Computed values

crystal & symmetry & case & method & result & measured \\
\hline
Cs$_2$Te$_3$Zr & C2/m & - & DFT-PBE & E$_f$ -1.03 eV per atom & - \\
F$_6$OWXe & P1 & - & r2SCAN+D4 & cell volume per atom 17.8 Å^3/atom & - \\
ordered MnTe$_{0.75}$Se$_{0.25}$ & I$\bar{4}$2m & - & DFT-r2SCAN & magnetic moment per atom 0.00 μ_B/atom & - \\
MnO$_3$Tc & R$\bar{3}$ & - & r2SCAN+U & magnetic moment per atom 0.00 μ_B/atom & - \\
Ag$_2$INaS & P4/mbm & - & DFT-HSE06 & theoretical minimum direct band gap 1.31 eV & - \\
CoMgNi & Cmcm & - & DFT-r2SCAN & cell volume per atom 13.1 Å^3/atom & - \\
CoAlSb2Se6 & P21/m & - & DFT-HSE06 & theoretical E$_g$ 1.03 eV & - \\
BGd$_3$O$_3$S$_3$ & P$\bar{1}$ & - & DFT-r2SCAN & crystal density 6.14 g cm⁻³; energy above the lowest-energy combination of other phases 0 meV per atom; atomisation energy per atom 6.40 eV per atom & - \\
Ni$_{17}$Y$_2$ & C2/m & - & DFT-PBE & max. atomic moment 0.55 μ_B; magnetisation μ$_{0M}$ 0.34 T; absolute DOS spin polarization at E$_F$ 68 %; min(E$_{non}$-FM) − E$_{FM}$ 15 meV per magnetic atom & Ni17Y2 (P63/mmc): saturation moment per atom = 0.259 μB \\
Sr2YTaO6 & Fm-3m & - & r2SCANh & E$_f$ -3.42 eV per atom & - \\
HfSiW & Pnma & - & DFT-r2SCAN & E$_f$ -0.65 eV per atom & - \\
Zr2Ni3Si4 & Cmce & - & DFT-PBE & E$_f$ -0.80 eV per atom & - \\
NbSiTc$_2$ & Fm$\bar{3}$m & - & the RPA on formation and cohesion (on PBEsol's orbitals) & formation energy from exact exchange plus RPA correlation (EXX+RPA) -0.44 eV per atom & - \\
LiNbO2 & P63/mmc & - & an optimally tuned hybrid (PBE-based) & optimally tuned α$_{SR}$ 15.3 %; second central moment of the Wannier function used in the tuning procedure 5.10 Å² & - \\
Sr2BC2N2(CN) & Cmc21 & - & DFT-r2SCAN & cell volume per atom 16.7 Å^3/atom & - \\
wurtzite MgTe & - & - & DFT-HSE06 & theoretical minimum direct band gap 3.31 eV & band gap = 3.49 eV (β, wurtzite, direct) \\
ClScSe & Pmmn & - & r2SCAN+rVV10 & E$_f$ -2.20 eV per atom & - \\
MnNbO$_4$ & P$\bar{1}$ & pH: 0 & a Pourbaix diagram (r2SCAN, with tabulated energies of ions and oxides) & maximum aqueous decomposition free energy ΔG$_{pbx}$ between 1.23 and 1.8 V at pH 0 0.24 eV per atom; peak proportion of atoms other than oxygen and hydrogen passing into solution or the gas phase in the 1.23 to 1.8 V window at pH 0 50 %; V(O-containing solid products)/V(parent) at maximum ΔG$_{pbx}$ over 1.23 to 1.8 V, pH 0 0.6 & - \\
BGe$_3$P$_4$Rh & P1 & - & DFT-r2SCAN & theoretical E$_g$ 1.37 eV & - \\
AlMo$_2$O$_8$Rb & P$\bar{3}$m1 & - & DFT-HSE06 & theoretical minimum direct band gap 5.43 eV & - \\
Rh$_2$Tl$_3$ & I4/mcm & - & DFT-r2SCAN & magnetic moment per atom 0.00 μ_B/atom & - \\
MnThBr6 & R3 & - & r2SCAN+U+rVV10 & E$_f$ -1.67 eV per atom & - \\
FeLi$_3$NbO$_5$ & Cm & - & DFT-HSE06 & theoretical E$_g$ 2.26 eV & - \\
OsRhSc$_2$(111) surface & Fm$\bar{3}$m & - & DFT-r2SCAN & specific surface energy 2.14 J m⁻² & - \\
B$_2$Os$_2$Y & Fddd & - & DFT-r2SCAN & magnetic moment per atom 0.00 μ_B/atom & - \\
Ni$_4$O$_{19}$Rb$_{11}$Te$_3$ & P1 & - & r2SCAN+U & cell volume per atom 16.5 Å^3/atom & - \\
Rh$_3$Te$_4$ & C2/m & - & DFT-PBE & crystal density 8.63 g cm⁻³; energy above the lowest-energy combination of other phases -9 meV per atom; atomisation energy per atom 4.20 eV per atom; N(E$_F$) 0.56 per eV per atom & - \\
BaMg2As2 & I4/mmm & - & DFT-HSE06 & theoretical minimum direct band gap 1.71 eV; crystal density 4.32 g cm⁻³ & - \\
AlMn$_2$NaTe$_4$ & I$\bar{4}$2m & - & r2SCAN+rVV10 & magnetic moment per atom 0.00 μ_B/atom & - \\
CrAlP2 & I-42d & - & DFT-PBE & E$_f$ -0.20 eV per atom & - \\
IrRbS$_6$Sn$_2$ & C2/m & - & DFT-PBE & crystal density 4.04 g cm⁻³; energy above the lowest-energy combination of other phases -106 meV per atom; atomisation energy per atom 3.96 eV per atom & - \\
Cd$_2$KRh$_2$Sn$_2$ & P$\bar{4}$m2 & - & the learned potential PET-MAD, at its own relaxed structure and not DFT's & equilibrium volume predicted by a machine-learned interatomic potential 25.24 Å^3/atom; ΔE$_f$ (MLIP-only relaxation) -0.222 eV per atom; ΔE$_{hull}$ from MLFF-only structural relaxation 137 meV per atom & - \\